Computed values

BaSi2 [I41/amd], spin-orbit: if heavy / linear response in r2SCAN / electron-phonon coupling parameter λel-ph 0.48
Zr7TaN8 [Fm-3m] / linear response in PBEsol / electron-phonon coupling parameter λel-ph 0.81
ZrTc4Ge3 [Im-3m] / linear response in r2SCAN / electron-phonon coupling parameter λel-ph 0.47
NaC6 [R-3m], spin-orbit: if heavy / linear response in r2SCAN / electron-phonon coupling parameter λel-ph 0.71
LiC5 [C2/m], spin-orbit: if heavy / linear response in r2SCAN / electron-phonon coupling parameter λel-ph 0.42
Mg2NbB6 [P6/mmm] / linear response in r2SCAN / electron-phonon coupling parameter λel-ph 0.46
La3Mg [P4/mmm] / linear response in PBEsol / electron-phonon coupling parameter λel-ph 1.28
Hf2NbC3 [P-3m1] / linear response in r2SCAN / electron-phonon coupling parameter λel-ph 0.54
Y4Be4Al3Si [P-6m2], spin-orbit: if heavy / linear response in r2SCAN / electron-phonon coupling parameter λel-ph 0.79
MoTc4Si3 [Cmcm] / linear response in r2SCAN / electron-phonon coupling parameter λel-ph 0.53
LiAl7 [P4/mmm] / linear response in r2SCAN / electron-phonon coupling parameter λel-ph 0.46
Ni2ZrAl [Fm-3m] / linear response in r2SCAN / electron-phonon coupling parameter λel-ph 1.04
Sc8O5N [Pmmm], spin-orbit: if heavy / linear response in r2SCAN / electron-phonon coupling parameter λel-ph 0.44
YTcRu [Cmcm] / linear response in r2SCAN / electron-phonon coupling parameter λel-ph 0.59
ScZrNi4B4C2 [P4mm], spin-orbit: if heavy / linear response in r2SCAN / electron-phonon coupling parameter λel-ph 0.71
ScTi4N5 [C2/m] / linear response in r2SCAN / electron-phonon coupling parameter λel-ph 0.61
YSc2Se3 [P-3m1] / linear response in r2SCAN / electron-phonon coupling parameter λel-ph 1.18
PaSn4 [I4/m] / linear response in PBEsol / electron-phonon coupling parameter λel-ph 0.35
CaNb5In4 [P4/mmm], spin-orbit: if heavy / linear response in r2SCAN / electron-phonon coupling parameter λel-ph 0.74
ScHf3N4 [R-3m] / linear response in r2SCAN / electron-phonon coupling parameter λel-ph 0.76
LiBe6 [R-3], spin-orbit: if heavy / linear response in r2SCAN / electron-phonon coupling parameter λel-ph 0.38
rock-salt NbC [Fm-3m] / linear response in PBEsol / electron-phonon coupling parameter λel-ph 0.79 [measured: electron–phonon coupling constant = 0.6 (rock salt, powder, by McMillan's formula, specific heat and Tc with McMillan formula)]
V3B8 [Fmmm], spin-orbit: if heavy / linear response in r2SCAN / electron-phonon coupling parameter λel-ph 0.35
Y3ON [C2/m], spin-orbit: if heavy / linear response in r2SCAN / electron-phonon coupling parameter λel-ph 0.39
Sc5Zr3N8 [R-3m] / linear response in r2SCAN / electron-phonon coupling parameter λel-ph 0.37
Tc9Ni [Amm2] / linear response in PBEsol / electron-phonon coupling parameter λel-ph 0.86
Pd4Cu2AgH3 [I4mm], spin-orbit: if heavy / linear response in r2SCAN / electron-phonon coupling parameter λel-ph 0.43
Be4BC [P4/mmm] / linear response in PBEsol / electron-phonon coupling parameter λel-ph 0.38
TiNb4MoSn2 [P-4m2] / linear response in r2SCAN / electron-phonon coupling parameter λel-ph 1.82
Ru5Si3 [Pbam], spin-orbit: if heavy / linear response in r2SCAN / electron-phonon coupling parameter λel-ph 0.71
Ti2NbCN2 [R-3m] / linear response in r2SCAN / electron-phonon coupling parameter λel-ph 0.58
T1-Mo5Si3 / linear response in PBEsol / electron-phonon coupling parameter λel-ph 0.50